Calculated properties

Ca2 La1 O6 Ta1 [C2/m], +3.38% shear strain between [100] and [010]; r2SCAN meta-GGA; lowest optical phonon frequency at Γ (imaginary shown as negative) -33.54 cm⁻¹; relative permittivity ε$_{r}$ (electronic contribution, averaged over directions) 4.117; directionally averaged long-wavelength refractive index 2.029
As6 In7 P1 [R3m], +1% uniaxial strain along [11-20]; DFT (PBEsol); ΔE vs. the undeformed cell 0.619 meV per atom; axial stress under uniaxial loading (tensile positive) 0.720 GPa
AlN [Fm-3m], -1% biaxial strain in the (110) plane; PBEsol+D3; average volume per atom 8.1 Å³/atom [measured: unstrained AlN (P63mc): volume 10.43 Å³/atom (diffraction)]
TiW5Sb2 [P-4m2]; DFT (PBEsol); bulk modulus K 242 GPa